First-principles data

## trigonal Si$_{3}$C$_{2}$Ge in P3m1
PET-OMat-S (machine-learned potential) results
remark: without LO-TO splitting
highest-frequency Γ mode without LO–TO splitting: 801 cm-1

## orthorhombic MgF$_{2}$ in Imma
PET-OMat-S+D3(BJ) (machine-learned potential) results
V/N: 18.5 Å^3/atom
observed: MgF2 (P42/mnm): volume 10.87 Å³/atom (diffraction)

## tetragonal HfO$_{2}$ in P4$_{2}$/nmc, +2% strain applied along the [001] axis
GGA-PBEsol results
strain-induced change in total energy: 3.800 meV per atom
uniaxial stress (tension positive): 5.885 GPa

## trigonal Pd$_{2}$Te$_{2}$SeS in P3m1, P3m1 configuration, 12% heteroatomic pairs
LDA results
density of states within about 0.4 eV of the Fermi energy: 0.442 states/eV per atom
ΔE relative to the P3m1 ordered structure (50% unlike pairs): 20.11 meV per atom

## rhombohedral AlLa$_{5}$O$_{9}$ in R3
MACE-MPA-0 (machine-learned potential) results
isotropic shear modulus μ (Hill approximation): 17.72 GPa
Hill Young's modulus E$_{H}$: 50.27 GPa
elastic stiffness coefficient c$_{11}$: 153.6 GPa
elastic stiffness coefficient c$_{12}$: 93.38 GPa
elastic stiffness coefficient c$_{13}$: 77.66 GPa
elastic stiffness coefficient c$_{33}$: 131.0 GPa

## MoSi2-type Au$_{2}$Al
GGA-PBE results
density of states within about 0.2 eV of the Fermi energy: 0.239 states/eV per atom
⟨v$_{F}$⟩: 11.63 10⁵ m/s

## cubic AlSb in Pa$\bar{3}$
LAK results
calculated band gap: 0.36 eV
observed: AlSb (phase not stated): band gap 1.6 eV (indirect, approximate absorption edge, optical absorption)

## orthorhombic Cu$_{7}$Ni in Cmmm
GFN1-xTB (tight binding) results
V/N: 13.6 Å^3/atom

## Pb2Cd2SnTe5 in R3m
r²SCAN results
a-axis length: 4.468 angstrom
c lattice constant: 54.70 angstrom
mass density: 7.351 g/cm³
mean distance to the closest neighbouring atom: 3.141 angstrom

## Zn2SSe in P-4m2
GLLB-SC results
electron effective mass: 0.15 mₑ

## orthorhombic HfGe$_{2}$SiO$_{8}$ in Cmmm, +2.4% strain applied along the [010] axis
GGA-PBEsol results
electron effective mass: 0.32 mₑ

## monoclinic WTiO$_{5}$ in Pm, in the unit cell of HfWO$_{5}$
GGA-PBE results
mean distance to the closest neighbouring atom: 1.865 angstrom
average distance from the Ti site to its 5 nearest neighbors: 2.018 angstrom

## graphite (C) in P63/mmc, -0.5% biaxial strain in the (0001) plane
LDA results
V/N: 8.5 Å^3/atom
observed: unstrained C (P63/mmc): volume 8.82 Å³/atom (diffraction)

## trigonal InCu$_{2}$ScO$_{4}$ in P$\bar{3}$m1
HSE06 results
calculated smallest valence-to-conduction band gap at the same k-point: 2.898 eV

## delta-HfN
r²SCAN results
remark: without LO-TO splitting
highest-frequency Γ mode without LO–TO splitting: 500 cm-1

## tetragonal LiRbH$_{2}$ in P4/mmm
PBE+SOC results
electron effective mass: 0.56 mₑ